First-principles data

| Crystal | Symmetry | Case | Method | Remark | Calculated band-gap energy [eV] | lab value |
|---|---|---|---|---|---|---|
| InSb-I | - | (1 1 0) face, 9.1 Å slab | LDA | - | 0.7 | bulk InSb (sphalerite, F-43m): band gap = 0.18 eV (at Γ) |
| K₆MnCl₈ | Fm3̄m | - | HSE06 | - | 5.0 | - |
| MoSeTe | Cm | sheet, 1 layer | vdW-DF | - | 1.4 | - |
| layered hexagonal AlN | - | (112̄0) face, 8.3 Å slab | HSE06 | - | 3.1 | bulk AlN (phase not stated): band gap = 6.28 eV (5 K, direct, optical absorption) |
| hexagonal InN | - | - | HSE06 | - | 0.8 | band gap = 0.7 eV (photoluminescence) |
| K₄PtPd | R3̄m | - | PBEsol | - | 0.8 | - |
| SnSi4C3Ge2 | P3m1 | (11-20) surface, 3.5 Å film | PBE+D3(BJ) | - | 0.8 | - |
| γ-GeSi₂N₄ | - | - | HSE03 | - | 4.5 | - |
| SnGeSeTe | R3m | (112̄0) face, 14.9 Å slab | vdW-DF-C09 | doubtful: the k-points may have missed a band edge, or a crossing of bands | 0.6 | - |
| MgCdZn₂SeS₃ | Cm | - | PBE0 | - | 3.6 | - |
| Mo₂S₃Se | Pm | - | PBE+D3(BJ) | - | 0.7 | Mo2S3Se (alloy, P63/mmc): optical gap = 1.79 eV (1 layer, photoluminescence) |
| CsK | P4/mmm | (1 0 1) face, 11.7 Å slab | WC | - | 0.0 | - |
| TaNbW3 | I4mm | - | PBEsol | - | 0.0 | - |
| LaYO₃ | P3m1 | - | PBE0@PBE | - | 6.7 | - |
| Sc₃AlIn₂N₆ | Cm | - | PBE | - | 0.7 | - |
| beta-Na₃PS₄ | - | (0 0 1) face, 10.4 Å slab | PBE+D3 | - | 2.5 | bulk Na3PS4 (P-421c): band gap = 4.05 eV (powder, UV-vis diffuse reflectance) |
| Hg₃STe₂ | P3m1 | (112̄0) face, 8.9 Å slab | HSE06+D3(BJ) | doubtful: the cells may differ in a second way, such as a distortion that only some of them made, so their differences needn't come from the stated change | 1.4 | - |
| RuNiGeSi | Pmn21 | (010) surface, 16.5 Å film | r2SCAN | - | 0.0 | - |
| Pb4SO3 | - | sheet | HSEsol | - | 2.4 | - |
| SrCaTi2O6 | P4/mmm | - | r²SCANh | - | 3.0 | - |
| low cristobalite (SiO₂) | - | (0 0 1) face, 8.8 Å slab | PBE | - | 4.0 | bulk SiO2 (phase not stated): band gap = 9.0 eV (indirect) |
| Ba₂CdAs₂ | Cmc2₁ | (1 0 0) face, 9.1 Å slab | HSE06@PBE | - | 1.1 | - |
| Zr₄PtZn | C2/m | (1 0 0) face, 16.3 Å slab | PBEsol | - | 0.0 | - |
| zinc-blende SiGe | F4̄3m | - | HSE06@PBE | - | 1.1 | Si0.5Ge0.5 (alloy, amorphous): optical gap = 1.45 eV (film, hydrogenated a-Si,Ge:H, about 50 at.% Ge, glow discharge, Tauc plot) |
| Mg₂Mn₃O₈ | C2/m | - | TPSS | - | 1.1 | - |
| 4H-SnS₂ | - | - | PBE0@PBE | - | 2.6 | band gap = 2.22 eV (4-layer polytype, optical absorption) |
| NaPF₆ | Fm3̄m | (0 0 1) face, 11.7 Å slab | PBE0@PBE | - | 10.3 | - |
| Y₂GaAlN₄ | Cm | (0 1 0) face, 5.2 Å slab | HSE06@PBE | - | 2.2 | - |
| GeSi5 | Imm2 | (010) surface, 11.6 Å film, hydrogen-capped | GLLB-SC | - | 1.6 | - |
| corundum-type Ga₂O₃ | - | (0001) face, 13.5 Å slab | HSE06@PBE | - | 4.5 | bulk Ga2O3 (α, corundum, R-3c): band gap = 5.1 eV |
| SbAsI₆ | R3 | - | r²SCAN+D3(BJ) | - | 2.2 | - |
| Sr₂HfZrO₆ | P4/mmm | - | revPBE | - | 3.6 | - |